Q: What does MS2 give for Ba2SnTiO6 [P4/mmm, No. 123]?
A: The calculated energy band gap is 2.45 eV.

Task: estimate the MACE-MPA-0 (machine-learned potential) result for TiNbC2 [P4/mmm, No. 123] (at 1.5 GPa) (remark: without LO-TO splitting).
Answer: maximum zone-center phonon frequency (no LO-TO splitting) 573 cm^-1

Measurements on Ni3Fe (Pm-3m) find a saturation moment per atom of 1.183 μB (magnetic induction).
Q: What does DFT-r2SCAN give for L12 Ni3Fe?
A: The net magnetization is 1.31 μB per atom.

Q: What does rSCAN give for RuRhCo2 [P3m1, No. 156] (+1.5% biaxial strain in the (0001) plane, other dimensions held)?
A: The near-Fermi-level density of states (DOS, window half-width ≈ 0.2 eV) is 1.050 states/eV per atom, the average band velocity magnitude at EF is 3.421 10⁵ m/s, the spin polarisation of the electronic states near the Fermi level is -19.49 % and the largest local spin magnetic moment μ_spin is 1.959 μ_B.

Q: What does r²SCAN+rVV10 give for HfZr2NbSe8 [R3m, No. 160] (at 4 GPa)?
A: The calculated energy band gap is 0.00 eV.

Task: estimate the DFT-PBE result for CoAgCu6 [P4/mmm].
Answer: formation energy 0.13 eV/atom

Experimentally, In0.25Ga0.75N (alloy, wurtzite, P63mc) has a band gap of 2.71 eV (film, spectroscopic ellipsometry).
Task: estimate the DFT-PBE result for ordered In0.25Ga0.75N [Amm2, No. 38].
Answer: calculated energy band gap 0.65 eV

Task: estimate the DFT-r2SCAN result for WRu3O8 [P2/m, No. 10] (+4.5% biaxial strain in the (001) plane) (remark: doubtful: the average over energy may be far from the value at the Fermi level itself, and can even change the other way).
Answer: near-Fermi-level density of states (DOS, window half-width ≈ 0.4 eV) 0.573 states/eV per atom

Task: estimate the DFT-PBE result for titanium orthosilicate [F-43m, No. 216] (on the lattice of ZrSiO4).
Answer: bulk elastic modulus 63 GPa

Q: What does PET-OMAD-S (machine-learned potential) give for Pd2GeSi [Pmn21] (-3% biaxial strain in the (010) plane, other dimensions held)?
A: The total energy per atom referenced to zero strain is 29.84 meV/atom and the average in-plane normal stress (+ tensile, − compressive) is -11.43 GPa.

When SnSSe (alloy, P-3m1) is measured, the band gap is 1.59 eV (nanostructure, diffuse reflectance).
Q: What does PBE0@PBE give for SnSSe [P-3m1, No. 164] (-0.8% biaxial strain in the (0001) plane)?
A: The calculated energy band gap is 2.09 eV.

Q: What does DFT-r2SCAN give for Au [Fm-3m]?
A: The near-Fermi-level density of states (DOS, window half-width ≈ 0.2 eV) is 0.271 states/eV per atom and the average band velocity magnitude at EF is 14.26 10⁵ m/s.

Task: estimate the HSE06@PBE result for W3S5Se [Cm, No. 8] (+2% biaxial strain in the (001) plane).
Answer: calculated energy band gap 1.25 eV

Task: estimate the HSE06@PBE result for a freestanding sheet of W2MoS3Se3 (-1.2% uniaxial strain in its plane, at right angles to a shortest lattice vector) (remark: doubtful).
Answer: E_vac − E_CBM 3.13 eV

Task: estimate the Stillinger-Weber (force field) result for wurtzite gallium nitride [P6_3mc, No. 186] (+1.5% biaxial strain in the (11-20) plane).
Answer: lowest ω_opt(Γ) (< 0 if imaginary) 171.2 cm^-1

Q: What does PET-MAD-S 1.6 (machine-learned potential) give for ordered Zr0.5Ti0.5O2 [Cmmm, No. 65] (+0.8% biaxial strain in the (100) plane)?
A: The total energy per atom referenced to zero strain is 2.352 meV/atom and the average in-plane normal stress (+ tensile, − compressive) is 4.028 GPa.